Task: estimate the optPBE-vdW result for GdNiAl4Ge2 (R-3m).
Answer: magnetic moment 0.9 μ_B/atom
In the lab, it shows a saturation moment per atom of 0.8375 μB (single crystal, in a saturating field, 1.8 K, magnetisation at 7 T).

Q: What does PBEsol+SOC give for diiron carbide (Fe2C) (I4/mcm)?
A: The magnetic moment is 1.1 μ_B/atom.
Measurements on Fe2C (ε) find a saturation moment per atom of 1.15 μB.

Task: estimate the r2SCAN-L result for L12 VPd3.
Answer: magnetic moment 0.3 μ_B/atom

Task: estimate the r²SCAN result for Fe3PtNi4 (C2/m) (-4.5% equibiaxial strain in (010), other strain components zero).
Answer: magnetic moment 1.4 μ_B/atom

Task: estimate the HSE result for Ti2FeIr2PdZnGa (I212121).
Answer: magnetic moment 0.2 μ_B/atom

Task: estimate the GGA-PBEsol result for Ta3Fe2Cu (P4/mmm).
Answer: magnetic moment 0.3 μ_B/atom

Q: What does PBEsol+SOC give for Hf4TiV (Amm2)?
A: The magnetic moment is 0.4 μ_B/atom.

Task: estimate the vdW-DF2 result for CoZr4N5 (I4/m) (ferromagnetic order).
Answer: magnetic moment 0.2 μ_B/atom

Q: What does LDA give for Mn5Pt4Au (P4/mmm) (ferromagnetic order)?
A: The magnetic moment is 2.1 μ_B/atom.

Task: estimate the BEEF-vdW result for CoPd2Ni6 (C2/m).
Answer: magnetic moment 0.7 μ_B/atom

Q: What does GGA-PBEsol give for Sc2FeRuCo4C2 (I4/mmm)?
A: The magnetic moment is 0.2 μ_B/atom.

Q: What does TASK give for KTlMnSnI6 (R3) (at the lattice parameters of TlAgMnSnI6)?
A: The magnetic moment is 0.5 μ_B/atom.

Task: estimate the r²SCAN result for Co2Cu3Pt3 (Pm).
Answer: magnetic moment 0.6 μ_B/atom

Q: What does r²SCAN give for Y6IrO12 (R-3) (+4.5% axial strain in the [0001] direction)?
A: The magnetic moment is 0.2 μ_B/atom.

Task: estimate the GGA-PBEsol result for La2GdAg (I4/mmm).
Answer: magnetic moment 1.9 μ_B/atom

Q: What does HSE give for Au2AgCo2Zn2 (C2/m) (remark: doubtful: it relaxed to a cell whose proportions differ from the given one's by over 8%)?
A: The magnetic moment is 0.6 μ_B/atom.